Calculated properties

GaAl3N3P (space group Cm, #8), +3% biaxial strain in the (010) plane, other dimensions held by HISS (remark: doubtful) → theoretical smallest direct gap 0.687 eV
Ga3AlN4 (space group I-42m), -1.2% biaxial strain in the (001) plane by TASK → theoretical smallest direct gap 3.608 eV; vs measured: Ga3AlN4 (alloy, P63mc): band gap = 3.95 eV (film, 106 nm, 300 K, spectroscopic ellipsometry)
LiMgBN2 (space group I-4m2, #119) by GW (G0W0@r2SCAN) → theoretical smallest direct gap 5.572 eV
CuAl2AsS2 (space group I-4m2, #119), on the lattice of CuGa2AsS2 by WC → theoretical smallest direct gap 0.791 eV